DFT results

| crystal | symmetry | theory | result | experimental value |
|---|---|---|---|---|
| CaY2Te4 | C2/m | hybrid DFT (HSE06) | computed Eg^dir 1.95 eV; bandgap calculated with spin–orbit coupling (SOC) 1.33 eV | - |
| ZnSrPF | P4/nmm | hybrid DFT (HSE06) | computed Eg^dir 1.71 eV; bandgap calculated with spin–orbit coupling (SOC) 1.69 eV | - |
| BeZn3S4 | I-42m | hybrid DFT (HSE06) | computed Eg^dir 4.06 eV | - |
| FeCuAg2O4 | P2/m | r2SCAN+U | computed Eg^dir 0.47 eV | - |
| Ti2Gd2O5Te2 | I4/mmm | hybrid DFT (HSE06) | computed Eg^dir 0.29 eV; crystal density 6.00 g/cm3; formation energy with respect to competing phases 33 meV atom⁻¹ | - |
| ordered ReSe1.5S0.5 | P-1 | hybrid DFT (HSE06) | computed Eg^dir 1.67 eV | - |
| CuAu-I ordered In0.5Ga0.5As | P-4m2 | hybrid DFT (HSE06) | computed Eg^dir 0.71 eV | In0.5Ga0.5As (alloy, F-43m): band gap = 0.72 eV (polycrystal, 300 K, direct, n = 5e16 to 2.5e18 cm-3, photoconductivity) |
| Zn3V2O8 | Cmce | hybrid DFT (HSE06) | computed Eg^dir 4.39 eV | band gap = 2.96 eV (powder, UV-vis absorption edge with integrating sphere) |